DFT results

- PbRh2S6 [P-31m, No. 162]: r²SCAN mean density of states in a window of roughly ±0.2 eV centred on E_F 0.513 states/eV per atom
- TiAgGa [P63/mmc], +1.5% biaxial strain in the (0001) plane: SCAN mean density of states in a window of roughly ±0.2 eV centred on E_F 0.837 states/eV per atom
- Mn2Co3PtNi2 [Pmm2, No. 25]: LDA mean density of states in a window of roughly ±0.2 eV centred on E_F 1.775 states/eV per atom, spin polarization near E_F 8.21 %, maximum atom-resolved spin moment 2.744 μB
- Li7Ni2 [P-31m, No. 162]: BEEF-vdW mean density of states in a window of roughly ±0.2 eV centred on E_F 0.600 states/eV per atom
- LaPt2Pb2 [P4/nmm, No. 129]: LAK mean density of states in a window of roughly ±0.2 eV centred on E_F 0.554 states/eV per atom
- Fe4NiGa2 [R-3m, No. 166], biaxial ε_∥ = -0.75%, (0001) plane: MS-B86bl mean density of states in a window of roughly ±0.2 eV centred on E_F 0.494 states/eV per atom, spin polarization near E_F 0.39 %, maximum atom-resolved spin moment 2.327 μB
- BaVO2H [P4/mmm, No. 123]: AM05 mean density of states in a window of roughly ±0.2 eV centred on E_F 0.382 states/eV per atom, spin polarization near E_F 60.43 %, G_VRH 84.60 GPa, polycrystalline Young's modulus (Hill) 206.8 GPa, elastic constant C11 265.8 GPa, elastic constant C12 96.90 GPa
- CoPtNi2 [P4/mmm, No. 123]: PBEsol+SOC mean density of states in a window of roughly ±0.2 eV centred on E_F 1.428 states/eV per atom, maximum atom-resolved spin moment 1.752 μB, max. abs. orbital moment on a single atom 0.090 μB
- Ti5Pt4Au [P4/mmm]: HSE12s mean density of states in a window of roughly ±0.2 eV centred on E_F 0.821 states/eV per atom
- Ti2NbCu6 [P6/mmm], at 4.5 GPa: r²SCAN mean density of states in a window of roughly ±0.2 eV centred on E_F 0.493 states/eV per atom
- AlB2-type NbB2 [P6/mmm, No. 191], +3.6% biaxial strain parallel to (10-10), zero out-of-plane strain: LDA mean density of states in a window of roughly ±0.2 eV centred on E_F 0.373 states/eV per atom, avg. Fermi velocity v_F 7.628 10⁵ m/s, strain energy per atom 51.18 meV/atom, mean in-plane normal stress in the tension-positive convention 23.26 GPa
- FeB [Cmcm, No. 63], +1.5% strain applied along the [010] axis: GGA-PBEsol mean density of states in a window of roughly ±0.2 eV centred on E_F 0.807 states/eV per atom, avg. Fermi velocity v_F 2.569 10⁵ m/s, spin polarization near E_F -49.75 %, maximum atom-resolved spin moment 1.237 μB, MCA energy (positive for easy-axis anisotropy) 0.027 meV/atom, MCA energy density (+ easy axis, − easy plane) 0.561 MJ/m³ [experiment: unstrained FeB (Pnma): ordered moment 1.1 μB (for Fe, 4 K, magnetisation), magnetic anisotropy constant 0.4 MJ/m³ (an effective constant for the orthorhombic crystal, at room temperature)]